Simulation summary

TmAu (space group Cmcm) was studied in DFT (PBE), where its bulk modulus equals 88 GPa.

BaGdAu2Ge2 (space group P-3m1) was studied in r2SCAN meta-GGA, where its bulk modulus equals 70 GPa.

Within r2SCAN+rVV10, As₇K₄Li₃O₄₂Te₇ (space group P3) is found to have a bulk modulus of 55 GPa.

ScSi2 (space group Cmcm) was studied in r2SCAN meta-GGA, where its bulk modulus equals 94 GPa.

BaC₂Ni (space group I4̄m2) was studied in r2SCAN meta-GGA, where its bulk modulus equals 62 GPa.

Within DFT (PBE), GaMoNi₂ (space group I4/mmm) is found to have a bulk modulus of 197 GPa.

BCo₄La (space group P6/mmm) (spin-unpolarized) was studied in r2SCAN meta-GGA, where its bulk modulus equals 162 GPa.

iron mononitride (FeN) (space group F4̄3m) was studied in r2SCAN meta-GGA, where its bulk modulus equals 168 GPa. When FeN (P63/mmc) is measured, the bulk modulus is 185 GPa (single crystal, single-crystal synchrotron XRD in a diamond anvil cell).

CsCdAuS2 (space group Cccm) was studied in r2SCAN+rVV10, where its bulk modulus equals 26 GPa.

ClLi₃S₄Sc₂ (space group R3̄m) was studied in r2SCAN meta-GGA, where its bulk modulus equals 54 GPa.

Within r2SCAN+rVV10, Cl₂HgO₄Si₂ (space group R3̄m) is found to have a bulk modulus of 31 GPa.

Ta6Fe2Ni (space group I4/mcm) was studied in r2SCAN meta-GGA, where its bulk modulus equals 213 GPa.

Within r2SCAN meta-GGA, RbHg2F6 (space group P4/m) is found to have a bulk modulus of 14 GPa.

Within r2SCAN+rVV10, As₃CuNa₃Zn₂ (space group P6̄2m) is found to have a bulk modulus of 42 GPa.

Co₂CrS₆ (space group Pnnm) was studied in DFT (PBE), where its bulk modulus equals 118 GPa.

BC₅Na (space group Pm) was studied in r2SCAN meta-GGA, where its bulk modulus equals 121 GPa.